{"compound": "B2NAs", "space_group": "P-4m2", "system": "at 9 GPa", "method": "B3LYP", "theoretical bandgap [eV]": 1.51}
{"compound": "palladium sulfide (PdS)", "space_group": "P63/mmc", "system": "on the lattice of NiS", "method": "PBE", "theoretical bandgap [eV]": 0.00, "measured": "unstrained PdS (P42/m): optical gap 1.6 eV (at an unstated temperature)"}
{"compound": "titanium orthosilicate (TiSiO4)", "space_group": "I-4m2", "system": "+2.4% uniaxial strain along [110], other dimensions held", "method": "HSE06", "theoretical bandgap [eV]": 3.60}
{"compound": "Li2CaGeO4", "space_group": "I-42m", "system": "+4.5% biaxial strain in the (001) plane, other dimensions held", "method": "PBEsol+D3", "theoretical bandgap [eV]": 3.67}
{"compound": "CsK2Sb", "space_group": "Fm-3m", "method": "HSE06", "theoretical bandgap [eV]": 1.75, "measured": "band gap 1.0 eV"}
{"compound": "aluminum antimonide (AlSb)", "space_group": "F-43m", "system": "+2.25% uniaxial strain along [111]", "method": "HSE06@PBE", "theoretical bandgap [eV]": 1.63, "measured": "unstrained AlSb (zincblende, F-43m): band gap 1.58 eV (300 K)"}
{"compound": "MgZnTe2", "space_group": "P-4m2", "method": "HSEsol", "theoretical bandgap [eV]": 2.38}
{"compound": "layered lithium niobite", "system": "+0.75% biaxial strain in the (0001) plane", "method": "LDA", "theoretical bandgap [eV]": 1.63}
{"compound": "AlBAs2", "space_group": "R3m", "system": "at 10 GPa", "method": "TPSS", "theoretical bandgap [eV]": 0.23}
{"compound": "Ti2InC", "space_group": "P63/mmc", "system": "-1% biaxial strain in the (0001) plane", "method": "PBE", "theoretical bandgap [eV]": 0.00, "measured": "unstrained Ti2InC (P63/mmc): band gap 0 eV (a metal, no gap)"}
{"compound": "HfZn3", "space_group": "I4/mmm", "system": "on the lattice of HfAl3", "method": "RPBE", "theoretical bandgap [eV]": 0.00}
{"compound": "potassium nitrate-III", "system": "at 8 GPa", "method": "HSE06@PBE", "theoretical bandgap [eV]": 5.08}
{"compound": "aurostibite (gold diantimonide)", "method": "PBE", "theoretical bandgap [eV]": 0.00, "measured": "band gap 0 eV (a metal, no gap)"}
{"compound": "AuIn2", "space_group": "Fm-3m", "method": "PBEsol+D3(BJ)", "theoretical bandgap [eV]": 0.00, "measured": "band gap 0 eV (a metal, no gap)"}
{"compound": "HfNb2N3", "space_group": "I4/mmm", "method": "LAK", "theoretical bandgap [eV]": 0.00}
{"compound": "wurtzite gallium nitride", "system": "at 8 GPa", "method": "GW (G0W0 from PBE)", "theoretical bandgap [eV]": 3.41, "measured": "GaN (P63mc) at ambient pressure: band gap 3.39 eV (300 K)"}
{"compound": "zinc-blende gallium phosphide", "space_group": "F-43m", "method": "HSE06@PBE", "theoretical bandgap [eV]": 2.24, "measured": "band gap 2.24 eV (p-type)"}
{"compound": "zinc-blende ZnSe", "system": "+0.8% biaxial strain in the (001) plane", "method": "TASK", "theoretical bandgap [eV]": 2.85, "measured": "unstrained ZnSe (cubic, F-43m): band gap 2.8 eV"}
{"compound": "RbN2", "space_group": "I4/mmm", "method": "PBEsol", "theoretical bandgap [eV]": 0.00}
{"compound": "ZnO", "space_group": "F-43m", "method": "GW (G0W0 from LDA)", "theoretical bandgap [eV]": 2.16, "measured": "band gap 3.27 eV (zinc blende)"}
{"compound": "A-type lanthanum oxide", "system": "+1.2% biaxial strain in the (0001) plane", "method": "GW (G0W0 from PBE)", "theoretical bandgap [eV]": 5.23, "measured": "unstrained La2O3 (P-3m1): band gap 6.0 eV (approximate)"}
{"compound": "NaN3", "space_group": "R-3m", "system": "+2% uniaxial strain along [0001]", "method": "HSE06@PBE", "theoretical bandgap [eV]": 5.21}
{"compound": "magnesium germanium nitride (MgGeN2)", "space_group": "P3m1", "method": "HSE06", "theoretical bandgap [eV]": 1.43, "measured": "MgGeN2 (Pna21): band gap 4.28 eV (film, optical transmittance)"}
{"compound": "rock-salt strontium oxide", "system": "+0.75% biaxial strain in the (001) plane", "method": "GW (G0W0 from PBE)", "theoretical bandgap [eV]": 4.88, "measured": "unstrained SrO (Fm-3m): band gap 5.7 eV"}